First-principles data

compound & space group & case & method & volume [Å³/atom] & measured \\
\hline
K2AgSb & Cmcm & -2.25% uniaxial strain along [100] & GGA-PBEsol & 32.6 & unstrained K2AgSb (C2221): volume = 33.97 Å³/atom (diffraction) \\
In$_{3}$Au$_{2}$Sb & P$\bar{4}$m2, tetragonal & - & r2SCAN+SOC & 24.3 & - \\